GAM predicts that a (100)-oriented surface of Ta-Pt-Ni-Cu compound TaPtNiCu (I-4m2, tetragonal) (5.7-Å-thick slab) has a calculated band gap of 0.00 eV.
HSE06 predicts that Pb3Cd2S5 (lead cadmium sulfide) (C2/m, monoclinic) has a calculated band gap of 1.55 eV.
PBEsol predicts that a (100) slab of YNi2Sb2 (yttrium nickel antimonide) (ca. 9 Å thick, in the ordered crystal's own setting, outermost Ni sites occupied by Cu) has a calculated band gap of 0.00 eV.
LDA gives a (100)-oriented surface of AlGa2N3 (aluminum gallium nitride) (Cmc2_1, orthorhombic) (14.2-Å-thick slab) a calculated band gap of 2.38 eV. Experimentally, AlGa2N3 (alloy, P63mc) has a band gap of 4.09 eV (film, photoluminescence peak).
PBEsol predicts that the (11-20) surface of AgCu (R-3m) (8.3 Å film) has a calculated band gap of 0.00 eV.
HSE06 predicts that Zn3Cd3S2Te4 (Pm, monoclinic) has a calculated band gap of 1.13 eV.
optB88-vdW gives dihafnium nitride(010) (Pnnm, orthorhombic) (10.9-Å-thick slab) a calculated band gap of 0.00 eV.
HSE06 predicts that the Y-Sc-Cu compound Y5ScCu4 (P4/mmm, tetragonal) has a calculated band gap of 0.00 eV.
HSE12 gives a (110)-oriented surface of Ti-Ni-Cu compound TiNi2Cu (P4/mmm, tetragonal) (4.3-Å-thick slab) a calculated band gap of 0.00 eV.
HSE06 gives SnGeTe2(010) (Cm, monoclinic) (8.6-Å-thick slab) a calculated band gap of 0.82 eV.
HSE06 predicts that a (110) slab of molybdenum dioxide (about 10 Å thick, with sulfur in place of the outermost oxygen) has a calculated band gap of 0.00 eV.
HSE06 gives Zn2HgSTe2 (Cm, monoclinic) a calculated band gap of 0.31 eV.
HSE06 predicts that a (110)-oriented surface of Pt-Au-Zn compound Pt3AuZn2 (P4/mmm, tetragonal) (10.1-Å-thick slab) has a calculated band gap of 0.00 eV.
HISS predicts that a (110)-oriented surface of Mg-Zr-Au compound Mg3ZrAu2 (Pmc2_1, orthorhombic) (4.0-Å-thick slab) has a calculated band gap of 0.00 eV.
HSE06 predicts that a (101) film of Sc3PdGa2 (about 9 Å thick ({310} on the underlying cubic axes), with Al for the outermost Ga) has a calculated band gap of 0.00 eV.
r2SCAN predicts that La4Zn2O (lanthanum zinc oxide) (I4/mmm, tetragonal) has a calculated band gap of 0.00 eV.